First-principles data

At the HSE level, BaCu3O4 in Cmmm (remark: doubtful) shows a theoretical band gap of 2.63 eV.
At the PET-OMat-S+D3(BJ) (machine-learned potential) level, ZrTeSe₄ in #12 shows a heat of formation of -0.66 eV atom⁻¹.
According to HSE, BaGeTe₂ in #166 has a conduction-band effective mass of 0.21 mₑ.
According to r²SCAN, Co₂C (dicobalt carbide) in #58 has a heat of formation of 0.21 eV atom⁻¹. Experiment gives it a formation enthalpy of 16.72 kJ/mol (298 K).
At the HSE level, ordered Mg₀.₈Zn₀.₂O in #139 (+2.4% biaxial strain parallel to (001), zero out-of-plane strain) shows a theoretical band gap of 4.42 eV.
According to HSE, ZnMnSn in #129 (remark: not the ground state) has a heat of formation of -0.03 eV atom⁻¹.
At the r²SCAN-L level, BaAg2SiS2Te2 in C2 shows a conduction-band effective mass of 0.54 mₑ.
At the SOGGA11 level, CuPdAs in #129 shows an atomic volume of 15.5 Å³ per atom.
According to SCAN, VCo in #221 has a heat of formation of -0.22 eV atom⁻¹.
According to r²SCAN, BeCdZn₂Se₄ in #160 has a heat of formation of -0.79 eV atom⁻¹.
According to GGA-PBEsol, NaInS₂ in #122 has a second-order elastic constant C13 of 28.80 GPa, a second-order elastic constant C33 of 24.37 GPa, a second-order elastic constant C44 of 16.24 GPa, a Poisson's ratio (Voigt–Reuss–Hill average) of 0.360, a longitudinal wave velocity of the polycrystalline aggregate of 3.548 km s⁻¹ and a transverse sound velocity vt of the polycrystalline aggregate of 1.660 km s⁻¹.
According to HISS+SOC, WMo₂S₂Se₄ in #8 (+1.2% uniaxial strain parallel to [010]) has a theoretical band gap of 1.42 eV.
According to r²SCAN+rVV10, VS2 in R-3m has a theoretical band gap of 0.00 eV.
At the BEEF-vdW level, Ti₃S₂Se₄ in #156 (biaxial ε∥ = +1%, (0001) plane) shows an electronic density of states near the Fermi level (within about 0.2 eV) of 0.278 states/eV per atom, an E_strain of 1.375 meV atom⁻¹ and an average in-plane normal stress (+ tensile, − compressive) of 1.151 GPa.
At the GGA-PBEsol level, GdTeSe2O in P4/nmm shows a heat of formation of -1.57 eV atom⁻¹.
At the MACE-MPA-0 (machine-learned potential) level, Fe2Co3Ge in P-3m1 shows a bulk modulus B0 of 210 GPa.
At the GGA-PBEsol level, β-TaNO in #14 (biaxial ε∥ = +0.8%, (010) plane) shows an atomic volume of 10.7 Å³ per atom. In experiments on unstrained TaNO (P21/c), the volume is 10.76 Å³/atom (diffraction).
According to r²SCAN, CaB₂C₂ in #140 has a heat of formation of -0.48 eV atom⁻¹.
At the r²SCAN level, CoPd₇ in #225 shows an electronic density of states near the Fermi level (within about 0.2 eV) of 0.928 states/eV per atom, a spin polarization ratio near the Fermi energy of -60.61 % and a maximum local spin moment of 2.394 μ_B.
At the HSEsol level, Ta2AuSi in P4/mmm shows an electronic density of states near the Fermi level (within about 0.2 eV) of 0.367 states/eV per atom and a Fermi-surface average of vF of 5.577 10⁵ m/s.
According to r²SCAN, Ca₂BiSbO₆ in #148 (pressurized to 2 GPa) has an atomic volume of 13.9 Å³ per atom.
At the SG4 level, Au₂Cu₂SnSb in #160 shows a heat of formation of 0.06 eV atom⁻¹.
At the GGA-PBEsol level, Heusler GdPd₂In (biaxial ε∥ = -1%, (001) plane) shows an electronic density of states near the Fermi level (within about 0.2 eV) of 0.561 states/eV per atom, a Fermi-surface average of vF of 6.139 10⁵ m/s, a spin polarization ratio near the Fermi energy of -1.67 %, a maximum local spin moment of 6.997 μ_B, an E_strain of 1.186 meV atom⁻¹ and an average in-plane normal stress (+ tensile, − compressive) of -1.051 GPa.
According to DFT-LDA, Ag2ZnSn in Cmmm has an electronic density of states near the Fermi level (within about 0.2 eV) of 0.319 states/eV per atom.
At the LC-ωPBE level, ordered Ge₀.₁₂₅Si₀.₈₇₅ in #8 (biaxial ε∥ = -2.4%, (001) plane) (remark: without LO-TO splitting) shows a maximum zone-center phonon frequency (no LO-TO splitting) of 583 1/cm.
At the DFT-LDA level, Mn₃Ga in #225 shows an electronic density of states near the Fermi level (within about 0.2 eV) of 1.161 states/eV per atom, a Fermi-surface average of vF of 1.649 10⁵ m/s, a spin polarization ratio near the Fermi energy of 81.53 % and a maximum local spin moment of 1.965 μ_B. As measured, Mn3Ga (I4/mmm) has an ordered moment of 3 μB (powder, for Mn, neutron diffraction).
At the PET-OMAD-S (machine-learned potential) level, TaTiAu₈ in #65 shows an arithmetic mean of the Voigt and Reuss shear moduli of 30.82 GPa, an aggregate Young's modulus Y (VRH) of 86.99 GPa, a Poisson's ratio (Voigt–Reuss–Hill average) of 0.411, a longitudinal wave velocity of the polycrystalline aggregate of 3.390 km s⁻¹, a transverse sound velocity vt of the polycrystalline aggregate of 1.316 km s⁻¹ and a Debye temperature (elastic) of 173.3 K.
At the r²SCAN+rVV10 level, SrRhSb in #194 shows an electronic density of states near the Fermi level (within about 0.2 eV) of 0.845 states/eV per atom.
According to HSE, Ga5AlAs6 in P3m1 has a theoretical smallest valence-to-conduction band gap at the same k-point of 1.439 eV.
At the SCAN level, B2 rhodium aluminide in #221 (biaxial ε∥ = +1%, (111) plane) shows an electronic density of states near the Fermi level (within about 0.2 eV) of 0.248 states/eV per atom, a Fermi-surface average of vF of 5.868 10⁵ m/s, an E_strain of 3.422 meV atom⁻¹ and an average in-plane normal stress (+ tensile, − compressive) of 4.330 GPa.
According to GGA-PBEsol, TaW4 in I4/mmm has a theoretical band gap of 0.00 eV.
At the DFT-LDA level, D03 Cu₃Al (biaxial ε∥ = -1%, (111) plane) shows an electronic density of states near the Fermi level (within about 0.2 eV) of 0.249 states/eV per atom, a Fermi-surface average of vF of 12.18 10⁵ m/s, an E_strain of 3.410 meV atom⁻¹ and an average in-plane normal stress (+ tensile, − compressive) of -4.887 GPa.